DFT results

crystal, symmetry, theory, result
CaSrBaLi4Si2N6, #5, "an estimate of Ce³⁺'s light (PBEsol ΔSCF and a learned potential's force constants, scaled to measurement)", estimated Ce³⁺ 5d→4f emission energy 2.05 eV
Li-La-Ni compound LiLaNi, #62, GGA-PBEsol, volume per atom 20 Å^3/atom